DFT results

DFT-PBEsol run on ordered Ga0.8Al0.2As [Imm2], (100) surface plane, 6.0 Å film finished: electron affinity = 4.91 eV
PBE+D3(BJ) run on Janus SnSSe [P3m1], neutral Sn interstitial, under +0.8% of biaxial strain in the (0001) plane, 27-atom cell, from the pure elements finished: formation energy = 0.72 eV
RPBE run on Ti2NbN3 [Immm] finished: density of states within about 0.2 eV of the Fermi level = 0.429 states/eV per atom
DFT (r2SCAN) run on Si3C [P-4m2], P substituting for Si (next to 4 Si), under +1.2% of biaxial strain in the (001) plane, 16.7% P finished: density of states within about 0.4 eV of the Fermi level = 0.217 states/eV per atom
DFT-PBE run on ordered Ge0.5Si0.5O2 [C2221], (110) surface plane, 5.0 Å film finished: electron affinity = 4.46 eV
DFT-PBEsol run on FeNi6Sb [P4/mmm], neutral Fe vacancy defect, 32-atom cell finished: density of states within about 0.4 eV of the Fermi level = 0.890 states/eV per atom, spin polarisation near the Fermi level = -33.26 %, net spin moment of the cell = 17.43 μB, largest spin moment on one atom = 2.877 μB
MACE-MPA-0+D3(BJ) (machine-learned potential) run on ordered GaSe0.5S0.5 [R3m] finished: volume = 23.7 Å³/atom
DFT (r2SCAN) run on ordered Sn0.5Si0.5O2 [Cmmm], Ga atom occupying a Sn lattice site, 1 in 4 finished: substitution energy = 0.76 eV
MACE-MPA-0 (machine-learned potential) run on Cd2HgS3 [P3m1], neutral S vacancy defect (site 6 of 6), 36-atom cell, from the pure elements finished: formation energy = 2.80 eV
SevenNet-l3i5 (machine-learned potential) run on anti-CdCl2-type Cs2O [R-3m] finished: volume = 36.2 Å³/atom; vs experiment: volume = 33.10 Å³/atom (diffraction)
DFT-PBEsol run on ordered In0.4Ga0.2Al0.4As [Cm], (010) surface plane, 4.1 Å film finished: mean distance to the nearest neighbour = 2.445 Å, distance between the film's outermost nuclei = 2.825 Å, shortest distance between two atoms = 2.399 Å
PET-MAD-S 1.6 (machine-learned potential) run on Si2CGe [Pmn21], (100) surface plane, 8.2 Å film finished: surface energy = 0.69 J/m2
MACE-MPA-0 (machine-learned potential) run on Zn3O2S [Imm2], (100) surface, 7.0 Å film finished: surface energy = 0.52 J/m2
DFT-PBE run on Si5C3 [P-43m] finished: formation energy = 0.17 eV/atom
PET-OMat-S (machine-learned potential) run on TiNb5W2C4 [Pm] finished: formation energy = -0.44 eV/atom
HSE06@PBE run on silica, (001)-cut slab, about 9 Å thick, with S for the outermost O finished: ionization energy = 7.91 eV